DFT results

Within M06-SX, Al5CuAgRh (No. 156) is found to have a theoretical band gap of 0.00 eV.
CBr3F3Ge (No. 12) (under 3 GPa pressure) was studied in rVV10 (remark: doubtful), where its hole conductivity effective mass (directional harmonic mean) equals 1.557 m0.
Ni4Rh5 (No. 12) was studied in DFT (PBEsol), where its theoretical density equals 11.32 g/cm^3, its nearest-neighbor distance averaged over all atoms equals 2.560 angstrom, its cell length a equals 8.182 angstrom, its unit-cell parameter b equals 3.627 angstrom, its lattice constant c equals 7.818 angstrom and its β (conventional cell) equals 108.6 deg.
Ni2CoFeMn2 (No. 156) (in the Mn2FePtNi2 lattice) was studied in SOGGA, where its D(E) averaged from about 0.2 eV below to about 0.2 eV above EF equals 1.179 states/eV per atom, its degree of spin polarisation around EF equals -56.25 % and its highest spin moment of any atom equals 3.291 μB.
Within HSE06 hybrid DFT, Ba2SiTeSe3 (No. 11) is found to have an E_f of -1.56 eV/atom.
Within r2SCAN meta-GGA, Au2Co2Ti3Hf (No. 8) (under 15 GPa pressure) is found to have a maximum first-shell Au–neighbour separation r_max of 2.800 angstrom and a volume strain εV of -8.112 %.
Within PET-OMat-S (machine-learned potential), PdMg2Ba (No. 63) is found to have a bulk modulus of 33 GPa.
MnPt2Fe (No. 47) was studied in vdW-DF-cx (remark: not the ground state), where its D(E) averaged from about 0.2 eV below to about 0.2 eV above EF equals 0.919 states/eV per atom, its mean Fermi speed equals 3.358 10⁵ m/s, its degree of spin polarisation around EF equals -30.85 % and its highest spin moment of any atom equals 3.652 μB.
Within r2SCAN+SOC, Fe2CrCSn (No. 123) ((001)-plane biaxial strain: +2%, cell clamped out of plane) is found to have a D(E) averaged from about 0.2 eV below to about 0.2 eV above EF of 0.797 states/eV per atom, a highest spin moment of any atom of 1.979 μB and a magnitude of the largest atomic orbital magnetic moment of 0.042 μB.
Within HSE06 hybrid DFT, WV3S2Se6 (P3m1) (remark: doubtful: it includes the strain energy of another functional's geometry) is found to have an E_f of -0.85 eV/atom.
ZrLiCsF6 (No. 149) (-3% (0001) biaxial strain) was studied in SG4, where its hole conductivity effective mass (directional harmonic mean) equals 2.412 m0.
Ni3CoTi4 (No. 2) (ordered P-1 structure with 50% unlike-atom pairs) was studied in r2SCAN+rVV10, where its E_f equals -0.37 eV/atom.
Tl3PoF (No. 221) was studied in DFT-LDA, where its polycrystalline shear modulus in the Voigt-Reuss-Hill approximation equals 17.02 GPa, its polycrystalline Young's modulus (Hill) equals 45.16 GPa, its stiffness matrix element C11 equals 81.07 GPa, its stiffness matrix element C12 equals 24.53 GPa, its stiffness matrix element C44 equals 11.97 GPa and its Poisson's ratio (Voigt–Reuss–Hill average) equals 0.327.
Within HSE06 hybrid DFT, cesium hexafluorobromate (CsBrF6) (No. 166) is found to have a theoretical minimum direct band gap of 5.338 eV and a median optical transition energy of 9.482 eV.
ZnSn2O3 (No. 11) was studied in r2SCAN0, where its theoretical minimum direct band gap equals 2.119 eV.
MnRu5 (Amm2) was studied in r2SCAN meta-GGA, where its D(E) averaged from about 0.2 eV below to about 0.2 eV above EF equals 0.869 states/eV per atom.
Within HSE06 hybrid DFT, CrPbF6 (No. 148) is found to have a net magnetic moment μ of 0.25 Bohr magnetons per atom.
Within r2SCAN-L, SrCdTi2N4 (P4mm) is found to have a CBM effective mass of 0.40 m0.
magnesium boron nitride (Mg3BN3) (No. 123) (-2% (001) biaxial strain) was studied in HSE12s, where its theoretical band gap equals 1.61 eV.
Within DFT-LDA, Pt2Re2Se5Te3 (No. 156) is found to have a net magnetic moment μ of 0.15 Bohr magnetons per atom.
Within HSE06 hybrid DFT, Ca2RbCsAs2 (No. 99) is found to have a CBM effective mass of 0.23 m0.
Co2MoCrTi4 (No. 123) was studied in MS-B86bl, where its D(E) averaged from about 0.2 eV below to about 0.2 eV above EF equals 0.792 states/eV per atom, its degree of spin polarisation around EF equals -26.20 % and its highest spin moment of any atom equals 2.069 μB.
Within vdW-DF3-opt1, KrF3 (P21/c) (at 1.5 GPa) is found to have a theoretical band gap of 2.51 eV.
Co13Ir3 (P4/mmm) was studied in DFT (PBEsol) (remark: doubtful: it relaxed to a cell whose proportions differ from the given one's by over 8%), where its volume per atom equals 11.4 Å³ per atom.
Within MS-B86bl, Ta2AsP (Imm2) (Imm2 order with 33% unlike pairs) (remark: doubtful: it includes the strain energy of another functional's geometry) is found to have an E_f of -0.72 eV/atom.
A nanosheet of TaZrHfS6 (biaxial in-plane strain ε = +1.2%) was studied in r2SCAN+rVV10, where its D(E) averaged from about 0.2 eV below to about 0.2 eV above EF equals 0.365 states/eV per atom.
Within DD-r2SCANH, cesium uranate (Cs2UO4) (No. 65) (+1% axial strain in the [100] direction) is found to have a theoretical minimum direct band gap of 6.009 eV.
Within rSCAN, B4P2NSb (No. 156) is found to have a D(E) averaged from about 0.2 eV below to about 0.2 eV above EF of 0.144 states/eV per atom.
Ti2Mn2VFeAl2 (P-4m2) was studied in PET-OMat-S (machine-learned potential) (remark: without LO-TO splitting), where its top zone-centre optical mode equals 354 cm⁻¹.
Measurements on unstrained ZnV2O6 (C2/m) find a band gap of 2.09 eV (powder, diffuse reflectance). Within DFT (PBEsol), brannerite-type zinc metavanadate (-1% axial strain in the [001] direction) is found to have a theoretical band gap of 2.13 eV.
Within HSE06 hybrid DFT, InNi2Np2 (No. 127) (+1.2% axial strain in the [110] direction) (remark: not the ground state) is found to have a theoretical band gap of 0.00 eV.
Within r2SCAN meta-GGA, Fe4MnRuPt4Ni2 (P4mm) is found to have an E_f of -0.21 eV/atom.